Relaxed structures from a DFT study of AlP (F-43m) with Se on 6.25% of the P sites (1.5×10²¹ cm⁻³); periodic array of neutral dopants, at the undoped r2SCAN lattice

They can include metastable forms, forms that only their symmetry keeps from distorting, and reference structures, such as a clean host or a free molecule. Many lattices were held, and may come from another functional.

A doped cell (Al16P15Se), relaxed in r2SCAN on the undoped crystal's lattice:
{"group": "I-43m", "cell": {"a": 10.957}, "sites": [["Al", "8c", 0.133, 0.133, 0.867], ["Al", "24g", 0.1243, 0.3753, 0.6247], ["P", "6b", 0, 0, 0.5], ["P", "24g", 0.0013, 0.2507, 0.2507], ["Se", "2a", 0, 0, 0]]}
